First-principles data

rhombohedral silver tin antimonide (AgSn2Sb) (space group R-3m, No. 166) / MACE-MPA-0 (machine-learned potential) / elastic constant C44: 22.26 GPa / Poisson's ratio from the Hill-averaged bulk and shear moduli: 0.377 / speed of sound (longitudinal, polycrystalline): 2.725 km s⁻¹ / speed of sound (shear waves, polycrystal): 1.210 km s⁻¹ / Debye temperature from elastic wave velocities: 135.8 K
trigonal Ta3Si5C8 (space group P3m1, No. 156) / mBEEF / density of states within about 0.4 eV of the Fermi energy: 0.291 states/eV per atom
cubic intermetallic CoNi7 (space group Fm-3m, No. 225), -1% isotropic strain within the (001) plane / PBEsol / computed E_gap: 0.00 eV
trigonal intermetallic Pt2Mg3 (space group P-3m1, No. 164) / PBEsol / elastic constant C33: 176.6 GPa / elastic constant C44: 38.31 GPa / Poisson's ratio from the Hill-averaged bulk and shear moduli: 0.313 / speed of sound (longitudinal, polycrystalline): 4.170 km s⁻¹ / speed of sound (shear waves, polycrystal): 2.176 km s⁻¹ / Debye temperature from elastic wave velocities: 275.3 K
orthorhombic CsNaMgCdBi2 (space group Pmm2, No. 25) / MACE-MPA-0 (machine-learned potential) / shear modulus (VRH average): 6.00 GPa / Hill Young's modulus EH: 16.02 GPa / Poisson's ratio from the Hill-averaged bulk and shear moduli: 0.335 / speed of sound (longitudinal, polycrystalline): 2.139 km s⁻¹ / speed of sound (shear waves, polycrystal): 1.066 km s⁻¹ / Debye temperature from elastic wave velocities: 106.7 K
tetragonal intermetallic Mg3TiRh4 (space group P4/mmm, No. 123), uniaxial strain ∥ [001]: +3.6% / LAK / density of states within about 0.2 eV of the Fermi energy: 0.348 states/eV per atom
cubic intermetallic TiFe2Ga (space group Fm-3m, No. 225) / PBEsol / V/N: 11.9 Å³ per atom; vs lab value: volume = 12.54 Å³/atom (diffraction)
Fe2AuPdNi4 (space group P4/mmm) / LDA / elastic constant C13: 194.4 GPa / elastic constant C33: 307.9 GPa / elastic constant C44: 136.8 GPa / largest on-site spin moment: 2.932 μ_B / MCA energy (positive for easy-axis anisotropy): -0.035 meV/atom / MAE density (easy axis if positive): -0.477 MJ/m³
monoclinic Nb2TaSiGe5 (space group C2, No. 5), -2.4% isotropic strain within the (001) plane / r²SCAN / longest Nb–X distance (X = first-shell neighbor): 2.824 Å / (001) out-of-plane strain: 0.856 %
orthorhombic tellurium(IV) oxide (space group Fdd2, No. 43) / HSE06 / computed smallest direct gap: 5.061 eV; vs lab value: TeO2 (alpha-TeO2 (paratellurite), P41212): smallest direct gap = 3.79 eV (powder, diffuse reflectance spectroscopy)
rock-salt CaO (space group Fm-3m) / HSE06 / median ħω of optical transitions: 10.92 eV
orthorhombic Cu2HgSnSSe3 (space group Amm2, No. 38) / PBEsol / V/N: 23.5 Å³ per atom
cubic titanium nickel stannide (space group F-43m, No. 216), at the lattice parameters of ZrNiSn / BLYP / shear modulus (VRH average): 41.26 GPa / Hill Young's modulus EH: 102.9 GPa / elastic constant C11: 128.7 GPa / elastic constant C12: 37.42 GPa / elastic constant C44: 38.58 GPa; vs lab value: unstrained TiNiSn (half-Heusler, F-43m): shear modulus = 67.5 GPa (isotropic polycrystal, printed as c44, RUS), Young's modulus = 171.6 GPa (polycrystal, hot-pressed, RUS)
Sr2MnO3 (space group C2/c) / r²SCAN (remark: not the ground state) / lattice constant a: 5.650 Å / length of lattice vector b: 11.09 Å / lattice parameter c: 12.01 Å / crystallographic density Dx: 4.922 g/cm3 / avg. NN distance rNN: 2.158 Å / ∠(a, c) of the conventional cell: 93.79 degrees
hexagonal cesium lutetium telluride (CsLuTe2) (space group P6_3/mmc, No. 194) / CAM-B3LYP+SOC / lowest ω_opt(Γ) (< 0 if imaginary): 24.02 cm-1
cubic potassium ytterbium bromide (KYbBr3) (space group Pm-3m, No. 221) / HSE06 (remark: doubtful: two programs disagree under PBEsol; 4f levels left out) / computed E_gap: 5.07 eV
triclinic C2F6Hg2O6S2 (space group P-1, No. 2), P = 3 GPa / HSE06+D3(BJ) / V/N: 13.0 Å³ per atom; vs lab value: C2F6Hg2O6S2 (P-1) at ambient pressure: volume = 15.53 Å³/atom (diffraction)
monoclinic SrBiO3, +1.5% isotropic strain within the (010) plane / r²SCAN / threshold energy for strong absorption (10 per micrometer): 1.391 eV / R(589 nm): 9.913 % / refractive index at 589 nm: 1.675 / extinction coefficient at 589 nm: 0.531 / refractive index at 193 nm: 2.087 / extinction coefficient at 193 nm: 1.353
rhombohedral B5AlN4Sb2 (space group R3, No. 146) / mTASK / threshold energy for strong absorption (10 per micrometer): 2.671 eV / R(589 nm): 25.76 % / refractive index at 589 nm: 3.007 / extinction coefficient at 589 nm: 0.380 / refractive index at 193 nm: 2.387 / extinction coefficient at 193 nm: 1.534
tetragonal intermetallic CrAu8 (space group I4/mmm, No. 139) / PBEsol / density of states within about 0.2 eV of the Fermi energy: 0.363 states/eV per atom / spin polarization ratio near the Fermi energy: -3.87 % / largest on-site spin moment: 3.571 μ_B
triclinic Ag2CdCa3Ga2S8 (space group P1, No. 1), P = 8 GPa / r²SCAN / crystallographic density Dx: 4.568 g/cm3 / avg. NN distance rNN: 2.381 Å / mean distance between the calcium site and the 4 closest atoms: 2.769 Å
monoclinic CsHSe (space group P2_1/m, No. 11) / HSE06 / formation enthalpy: -0.80 eV atom⁻¹; vs lab value: CsHSe (Pm-3m): formation enthalpy = -36.7 kcal/mol (298 K)
monoclinic C6H4Br2O2S (space group Pc, No. 7), +2% isotropic strain within the (001) plane / HSE06+D3(BJ) / computed E_gap: 4.08 eV
orthorhombic Cd4OS3 (space group Pmn2_1, No. 31), uniaxial strain ∥ [100]: +1.5% / r²SCAN / conduction-band effective mass: 0.14 m_0